First-principles data

SnPtS4, two-dimensional (2D) nanosheet by DFT (PBE) -> calculated electronic band gap 1.25 eV
monoclinic AlGaO3 (space group C2/m) by HSE06@PBE -> calculated electronic band gap 5.16 eV; vs measured: AlGaO3 (alloy, R-3c): band gap = 6.45 eV (film, XPS energy-loss onset)
Cd4SSeTe2 (space group P3m1) by HSE06@PBE -> calculated electronic band gap 0.81 eV
Ba3Sn2O7 (space group Fmmm), with the lattice vectors of Sr3Sn2O7 by PBE0@PBE -> calculated electronic band gap 5.03 eV
W3MoTe8 (space group P-6m2), uniaxial strain ∥ [11-20]: +2.4% by HSE06@PBE -> calculated electronic band gap 1.10 eV
Ga5AlP6 (space group P3m1), uniaxial strain ∥ [1-100]: +0.5% by DFT (PBEsol) -> calculated electronic band gap 1.27 eV
Sn2GeSiO8 (space group C2) by DFT (PBE) -> calculated electronic band gap 2.72 eV
trigonal Te (space group P3121), +3.6% biaxial strain in the (0001) plane, other dimensions held by DFT-LDA (remark: doubtful: the gap is so narrow that the bands may be crossed or inverted) -> calculated electronic band gap 0.06 eV; vs measured: unstrained Te (hexagonal, P3121): band gap = 0.32 eV (electrical conductivity)
InB4As5 (space group R3m) by r2SCAN meta-GGA -> calculated electronic band gap 0.00 eV
NaCl-type LiH, uniaxial strain ∥ [111]: +0.8% by GW (G0W0 from LDA) -> calculated electronic band gap 4.63 eV
chalcopyrite ZnGeAs2 by rSCAN -> calculated electronic band gap 0.56 eV; vs measured: band gap = 1.15 eV
Ru2Rh (space group C2/c), -2.4% uniaxial strain along [001] by PW91 -> calculated electronic band gap 0.00 eV
Sn3GeO4 (space group Cm), at p = 2 GPa by DFT-LDA -> calculated electronic band gap 1.19 eV
Ga4Se3S (space group P3m1) by HSE06@PBE -> calculated electronic band gap 1.63 eV
In2AlAsSb2 (space group Pm) by PBE+D3(BJ) -> calculated electronic band gap 0.00 eV
ScTaO4 (space group P-4m2) by DFT (PBEsol) -> calculated electronic band gap 2.50 eV
sulvanite Cu3NbS4 (space group P-43m), +2% uniaxial strain along [001] by GW (G0W0 from PBE) -> calculated electronic band gap 2.55 eV
La2Cl3Br3 (space group Pm), [010]–[001] shear strain: +1.8% by DFT (PBEsol) -> calculated electronic band gap 3.45 eV
Al3Ga3N4As2 (space group Amm2), at p = 20 GPa by DFT (PBEsol) -> calculated electronic band gap 0.00 eV
CdZn4SSe4 (space group R3m), uniaxial strain ∥ [0001]: +1.5% by revPBE+D3(BJ) -> calculated electronic band gap 0.76 eV
2H-WTe2 by PBE0@PBE -> calculated electronic band gap 1.80 eV; vs measured: WTe2 (1T'): band gap = 0.06 eV (monolayer, film, epitaxial, approximate, spin-orbit gap, STS and ARPES)
SbAsF6 (space group Pm), [100]–[010] shear strain: +5.4% by HSE06+D3(BJ) -> calculated electronic band gap 5.99 eV
MoV3O8 (space group C2/m), biaxial ε_∥ = -0.75%, (001) plane by r2SCAN meta-GGA -> calculated electronic band gap 0.00 eV
MgZnO2 (space group P3m1), biaxial ε_∥ = -2%, (10-10) plane by GLLB-SC -> calculated electronic band gap 3.84 eV; vs measured: MgZnO2 (alloy, P63mc): band gap = 4.5 eV (film)